Computed values

CaFe2N3Sc (P2_1/m, #11); DFT-r2SCAN; calculated minimum direct band gap: 0.46 eV
Co2Pd14S7 (P-43m, #215); DFT-r2SCAN; shear modulus: 41 GPa; tensile modulus: 111 GPa
GaO4P (I4_1, #80); DFT-r2SCAN; mean atomic volume: 14.0 Å³ per atom; vs observed: GaO4P (P3121): volume 12.74 Å³/atom (293 K, diffraction)
C3Mn3V2 (C2/m, #12); DFT-r2SCAN; mean atomic volume: 10.4 Å³ per atom
FeO6Y3 (Cmc2_1, #36); r²SCAN+U; net magnetization: 0.50 Bohr magnetons per atom
AgVP2O7 (P21/c); r²SCAN+U; calculated band gap: 1.63 eV
ZnAlN (P63mc); DFT-r2SCAN; net magnetization: 0.00 Bohr magnetons per atom
antiperovskite Mn3AgN (Pm-3m); r²SCAN, by a search for non-collinear orders; total magnetization from a noncollinear calculation: 6.97 μB per formula unit
RuSe8Zn3 (R-3, #148); DFT-HSE06; calculated band gap: 1.00 eV
Mg3Sb2As4 (C2/m); r²SCAN+rVV10; theoretical density: 4.73 g/cm³; formation energy ΔEcp relative to the most competing phases: 152 meV per atom; atomisation energy per atom: 2.88 eV/atom
NbScSe4 (P2, #3); r²SCAN+rVV10; calculated band gap: 0.39 eV
S2Sn (P4_2/nmc, #137); DFT-HSE06; calculated band gap: 2.04 eV; vs observed: S2Sn (CdI2 type, berndtite, P-3m1): band gap 2.2 eV
AlFeO6Rh2 (P-6m2, #187); r²SCAN+U; largest local moment: 3.68 Bohr magnetons; saturation magnetic polarisation Js: 0.00 T; E(lowest non-FM order) − E(FM): -302.5 meV per magnetic atom
colinowensite (BaCuO6Si2); DFT-r2SCAN; mean atomic volume: 14.0 Å³ per atom; vs observed: volume 13.86 Å³/atom (diffraction)
La2ZnZrO6 (P21/c); r²SCAN+rVV10; mean atomic volume: 13.2 Å³ per atom
Cu3NiO6 (P1, #1); r²SCAN+U (remark: the magnetic order is undecided); largest local moment: 1.09 Bohr magnetons; saturation magnetic polarisation Js: 0.12 T; E(lowest non-FM order) − E(FM): 0.0 meV per magnetic atom
Cu3Fe2O6 (Im-3m, #229); r²SCAN+U; net magnetization: 0.00 Bohr magnetons per atom
Dy2GeO6Pd (P-1, #2); DFT-r2SCAN (remark: 4f levels left out); calculated minimum direct band gap: 2.08 eV
Mo2O3 (P4/mbm); DFT-r2SCAN; calculated band gap: 0.00 eV
Li3RbS4Ti (P-43m, #215); QSGW; minimum direct band gap (QSGW): 5.79 eV
MnO4Ti (I4_1md, #109); r²SCAN+U; bulk modulus: 236 GPa
BeCN2 (R-3m, #166); DFT-r2SCAN; mean atomic volume: 12.9 Å³ per atom
TaRe2C (I4/mmm); DFT-r2SCAN; calculated band gap: 0.00 eV
Ga2Ge (Pmma); DFT-r2SCAN; mean atomic volume: 20.0 Å³ per atom
Cu4MoO5 (P4mm, #99), no spin; DFT-r2SCAN; formation energy from the elements: -1.00 eV/atom
Co2NiAs (Cmcm), (010) surface; DFT-r2SCAN; work function: 4.61 eV
C2STi5 (P6_3/mmc, #194); DFT-r2SCAN; calculated band gap: 0.00 eV
HfO24ScSr8V6 (Pm-3m, #221); DFT-r2SCAN; formation energy from the elements: -3.15 eV/atom
LuCoC (P4/nmm); DFT-r2SCAN; bulk modulus: 129 GPa
LaMn2V (P-3m1, #164); DFT-r2SCAN; formation energy from the elements: -0.07 eV/atom
Bi3InTe6 (R3m); r²SCAN+rVV10; formation energy from the elements: -0.30 eV/atom
BeCo2Zn (P-6m2, #187); DFT-r2SCAN; bulk modulus: 160 GPa